- Mo3W4 (R3m): MACE-MPA-0 (machine-learned potential) volume 16 Å³ per atom
- SnHgS (P3m1): SCAN+rVV10 volume 26 Å³ per atom
- Sr4OSe3 (Pmmm): MACE-MPA-0 (machine-learned potential) volume 28 Å³ per atom
- Ca2V2O7 (P-1): DFT-r2SCAN volume 13 Å³ per atom
- Ti2HfVGe2 (P-4m2): DFT-PBEsol volume 16 Å³ per atom
- Bi3SbS4O4 (Amm2): MACE-MPA-0 (machine-learned potential) volume 19 Å³ per atom
- AlBN2 (R3m), at 20 GPa: DFT-PBEsol volume 8 Å³ per atom
- SrGeCl6 (Fm-3m): BEEF-vdW volume 36 Å³ per atom
- Ti3Mo3IrAl (R3): PET-MAD-S 1.6 (machine-learned potential) volume 15 Å³ per atom
- ordered CdS0.5Te0.5 (Pmn21), at 0.5 GPa: DFT-PBEsol volume 29 Å³ per atom
- Tl2TeCl2Br4 (I4/m): DFT-HSE06 volume 34 Å³ per atom
- Co2Yb (Fd-3m), +3% biaxial strain in the (001) plane: DFT-PBEsol (remark: doubtful) volume 15 Å³ per atom [measured: unstrained Co2Yb (Fd-3m): volume = 15.04 Å³/atom (diffraction)]
- Ga2MoTi2 (C2/m): DFT-HSE06 (remark: doubtful: it relaxed to a cell whose proportions differ from the given one's by over 8%) volume 16 Å³ per atom
- MgPtPdGa (Pmmm): SCAN volume 15 Å³ per atom
- ordered MgS0.25Te0.75 (Cm), +1% biaxial strain in the (001) plane: rMS-RPBEl volume 32 Å³ per atom
- Co2SrO3 (Cmmm): DFT-HSE06 (remark: doubtful: the cell isn't fully relaxed) volume 13 Å³ per atom
- Sn4AgAu (P2/m): PET-OMAD-S (machine-learned potential) volume 25 Å³ per atom
- NbSi2 (Cmcm): DFT-HSE06 volume 15 Å³ per atom [measured: NbSi2 (P6222): volume = 14.60 Å³/atom (diffraction)]
- YHfIr2Al (I-4m2): HSEsol volume 19 Å³ per atom
- Al2Ag3La (Cmmm): DFT-HSE06 volume 20 Å³ per atom [measured: Al2Ag3La (P6/mmm): volume = 20.21 Å³/atom (diffraction)]
- LaSbAs2O8 (I-4): BEEF-vdW volume 13 Å³ per atom
- ordered SrSe0.5Te0.5 (R-3m): SG4 volume 33 Å³ per atom
- Ti3WSSe7 (P3m1): r2SCAN+D3(BJ) volume 21 Å³ per atom
- CdHg4Te5 (I-4m2): vdW-DF-cx volume 35 Å³ per atom